Calculated properties

| formula | space group | system | experiment | theory | remark | cell volume per atom [Å^3/atom] |
|---|---|---|---|---|---|---|
| cubic AlPtSn | F-43m, cubic | - | - | PET-OMat-S (machine-learned potential) | - | 20 |
| tetragonal SiTaZr | I4/mmm, tetragonal | - | - | SG4 | - | 18 |
| tetragonal GeN₄SnZn₂ | I-4, tetragonal | uniaxial strain ε = +1% along [001] | - | r²SCAN | - | 12 |
| trigonal Au₂Pt₃ | P-3m1, trigonal | - | - | EAM (force field) | - | 17 |
| orthorhombic AgCd₃Nb₃Ta₃ | Amm2, orthorhombic | - | - | GGA-PBEsol | - | 18 |
| hexagonal LaSi₃Ti | P6₃/mmc, hexagonal | - | - | r²SCAN | - | 19 |
| zinc-blende InSb | F-43m | +1% biaxial strain in the (001) plane | unstrained InSb (F-43m): volume 33.98 Å³/atom (diffraction) | PET-OMAD-S+D3(BJ) (machine-learned potential) | - | 34 |
| trigonal Lu₂O₂Te | P-3m1, trigonal | - | - | r²SCAN | - | 18 |
| cubic zirconium(III) nitride | - | -0.8% equibiaxial strain in (111) | unstrained ZrN (Fm-3m): volume 11.99 Å³/atom (diffraction) | r²SCAN | - | 12 |
| rhombohedral SrCO₃ (strontium carbonate) | R3m, rhombohedral | uniaxial strain ε = +0.75% along [0001] | unstrained SrCO3 (Pnma): volume 12.76 Å³/atom (diffraction) | BEEF-vdW | - | 14 |
| monoclinic NbPt₂TaZn₈ | C2/m, monoclinic | - | - | HSE06 | - | 15 |
| ZrTi2N3 | P4/mmm | - | - | r²SCAN | - | 10 |
| NiAl4 | I4/mmm | - | - | GGA-PBEsol | - | 14 |
| Na2CdSiSe4 | I-4 | - | - | rev-vdW-DF2 | - | 28 |
| SrMgNI | P-3m1 | - | - | PET-MAD-S 1.6 (machine-learned potential) | - | 22 |
| cubic FeGaLa₆O₂ | Fm-3m, cubic | - | - | GGA-PBEsol | not the ground state | 24 |